Calculated properties

Formula & Space group & lab value & Functional & Average volume per atom [Å3/atom] \\
\hline
hexagonal AlC3Ta4 & P6_3/mmc & volume = 12.64 Å³/atom (293 K, diffraction) & revPBE+D3 & 12 \\
triclinic CsCuS6 & P-1 & volume = 25.24 Å³/atom (diffraction) & DFT-PBEsol & 25 \\
HgCl & I4/mmm & volume = 27.35 Å³/atom (diffraction) & HSEsol & 27 \\
orthorhombic Cd4I3P2 & Pbca & volume = 28.83 Å³/atom (diffraction) & vdW-DF-cx & 28 \\
CeIn3 & Pm-3m & volume = 25.80 Å³/atom (diffraction) & PET-OMat (a learned potential that was trained on PBE), at its own relaxed structure and not DFT's & 26 \\
YNiSi3 & Cmmm & YNiSi3 (Amm2): volume = 16.59 Å³/atom (diffraction) & r2SCAN0 & 16 \\
NiAs-type manganese arsenide & - & MnAs (Pnma): volume = 16.73 Å³/atom (diffraction) & DFT-PBE & 16 \\
cubic zinc chromite (ZnCr2O4) & Fd-3m & volume = 10.32 Å³/atom (298 K, diffraction) & DFT-PBEsol & 10 \\
orthorhombic zinc silicon nitride & Pna2_1 & - & DFT (r2SCAN) & 10 \\
orthorhombic EuGeS4Zn & Fddd & volume = 23.04 Å³/atom (296 K, diffraction) & DFT-PBE & 23 \\
Heusler AlHfPd2 & - & - & MS2 & 16 \\
orthorhombic chromium hexacarbonyl (CrC6O6) & Pnma & volume = 14.88 Å³/atom (11 K, diffraction) & vdW-DF-cx & 16 \\
rhombohedral cuprous chromite (CuCrO2) & R-3m & volume = 10.91 Å³/atom (diffraction) & optB86b-vdW & 11 \\
orthorhombic InKO6Te2 & Pnma & volume = 16.01 Å³/atom (298 K, diffraction) & DFT (r2SCAN) & 16 \\
sulvanite (Cu3S4V) & - & volume = 19.59 Å³/atom (diffraction) & vdW-DF3-opt2 & 19 \\
monoclinic copper diphosphide (CuP2) & P2_1/c & volume = 16.14 Å³/atom (diffraction) & r2SCAN+D4 & 16 \\
tetragonal Br5CsPb2 & I4/mcm & - & vdW-DF-cx & 33 \\
hexagonal chromium gallium carbide (Cr2GaC) & P6_3/mmc & - & DFT-PBEsol & 11 \\
Li3N & P6/mmm & volume = 11.36 Å³/atom (diffraction) & vdW-DF-cx & 11 \\
orthorhombic perovskite samarium scandate & - & volume = 12.70 Å³/atom (diffraction) & vdW-DF2 & 14 \\
C15 ErPt2 & - & volume = 18.11 Å³/atom (diffraction) & DFT-PBE & 19 \\
ottemannite tin sesquisulfide & - & volume = 23.34 Å³/atom (diffraction) & vdW-DF-cx & 23 \\
scheelite SrWO4 & I41/a & - & DFT-PBEsol & 14 \\
full-Heusler Ru2SnTi & - & - & DFT-PBE & 16 \\